Calculated properties

[DFT (PBEsol)] niobium vanadium sulfide (NbV2S6) (Cm): calculated band-gap energy = 0.00 eV
[hybrid DFT (HSE06)] HoH2O2Cl (P21/m): calculated band-gap energy = 6.04 eV
[DFT (r2SCAN)] cadmium silicide (Cd2Si) (Fm-3m): calculated band-gap energy = 0.00 eV
[DFT (PBEsol)] zirconium titanium oxide (ZrTiO4) (P-42_1m), (100) slab, 7.1 Å thick film: calculated band-gap energy = 2.66 eV [measured: bulk ZrTiO4 (alloy, Pbcn): band gap = 3.65 eV (diffuse reflectance at room temperature)]
[DFT (r2SCAN)] calcium yttrium selenide (Ca4YSe5) (I4/m), (110) slab, 13.0 Å thick film: calculated band-gap energy = 0.00 eV
[HISS] intermetallic Hf2MoPd(110) surface (P4/mmm), 9.3 Å thick film: calculated band-gap energy = 0.00 eV
[DFT (r2SCAN)] intermetallic NbNi (P4/nmm): calculated band-gap energy = 0.00 eV
[PBEsol+DMFT] intermetallic Fe3PtNi4 (P-1): calculated band-gap energy = 0.00 eV
[hybrid DFT (HSE06)] RbMgSb (P4/nmm), (100) surface, 21.8 Å film: calculated band-gap energy = 1.50 eV
[DFT (PBEsol)] S5 Sc6 Si1(010) surface (C2/m), 11.0 Å thick film: calculated band-gap energy = 0.00 eV
[hybrid DFT (HSE06)] kotulskite (PdTe) (P63/mmc), (11-20) surface, 12.5 Å film: calculated band-gap energy = 0.00 eV [measured: bulk PdTe (NiAs type, P63/mmc): band gap = 0 eV (a metal, no gap)]
[hybrid DFT (HSE06)] titanium ruthenium aluminum nitride (Ti4RuAlN2) (P-6m2), (11-20) slab, 4.4 Å thick film: calculated band-gap energy = 0.00 eV
[DFT (PBEsol)] Al3 As6 Ga4 In1 Sb2 (Cm): calculated band-gap energy = 0.20 eV
[DFT (PBEsol)] Mg3Hf3Zr (P63/m), (0001) surface, 7.4 Å film: calculated band-gap energy = 0.00 eV
[vdW-DF-C09] Sn3O4 (Pbam): calculated band-gap energy = 0.80 eV [measured: Sn3O4 (phase not stated): band gap = 2.9 eV (approximate value)]
[PBEsol+DMFT] barium iron silicide (BaFeSi3) (I4mm), (100) slab, 6.4 Å thick film: calculated band-gap energy = 0.00 eV